Computed values

formula	symmetry	system	method	remark	result	experiment
bismuth disulfide	P1̄, #2	in the unit cell of BiSe₂	HSE06+D3(BJ)	-	calculated smallest valence-to-conduction band gap at the same k-point 1.472 eV	-
Cs4 Se1 Te1	P4/mmm, #123	-	HISS+SOC	-	calculated smallest valence-to-conduction band gap at the same k-point 2.702 eV; modulus of rigidity (Hill average) 4.99 GPa; aggregate Young's modulus Y (VRH) 13.18 GPa; stiffness matrix element C11 18.45 GPa; stiffness matrix element C12 9.63 GPa; stiffness matrix element C13 8.19 GPa	-
GeSiC2	R3m	+1.2% shear strain between [1-100] and [0001]	DFT (PBEsol)	doubtful: the gap is so narrow that the bands may be crossed or inverted	calculated smallest valence-to-conduction band gap at the same k-point 1.851 eV	-
Ag1 As1 O3	C2/m, #12	-	hybrid DFT (HSE06)	-	calculated smallest valence-to-conduction band gap at the same k-point 1.956 eV	-
Hf1 S1 Se1	P3m1, #156	6 GPa	evGW0@r2SCAN	-	calculated smallest valence-to-conduction band gap at the same k-point 1.956 eV	-
Al2 Ga2 P1 Sb3	P3m1, #156	in the unit cell of Ga₂Al₂PAs₃	hybrid DFT (HSE06)	-	calculated smallest valence-to-conduction band gap at the same k-point 0.727 eV	-
Cd1 Hg3 Te5 Zn1	Imm2, #44	2 GPa	hybrid DFT (HSE06)	-	calculated smallest valence-to-conduction band gap at the same k-point 0.729 eV	-
Ca2ThS4	Cmmm	-4.5% uniaxial strain along [001]	PBE0+SOC	-	calculated smallest valence-to-conduction band gap at the same k-point 4.073 eV	-
P1 Sr1	P6̄2m, #189	-	HSE03+SOC	-	calculated smallest valence-to-conduction band gap at the same k-point 1.658 eV	-
2H-YCuO₂	P6₃/mmc, #194	under +3.6% shear between [112̄0] and [11̄00]	DFT (LDA)	-	calculated smallest valence-to-conduction band gap at the same k-point 2.660 eV	-
Ga2 S2 Te1	R3m, #160	in the unit cell of Sb₂S₂Te	LAK	doubtful: the gap is so narrow that the bands may be crossed or inverted	calculated smallest valence-to-conduction band gap at the same k-point 0.570 eV	-
3C-aluminum nitride	-	-	HSEsol	-	calculated smallest valence-to-conduction band gap at the same k-point 5.657 eV	AlN (F-43m): smallest direct gap = 5.93 eV (film, spectroscopic ellipsometry)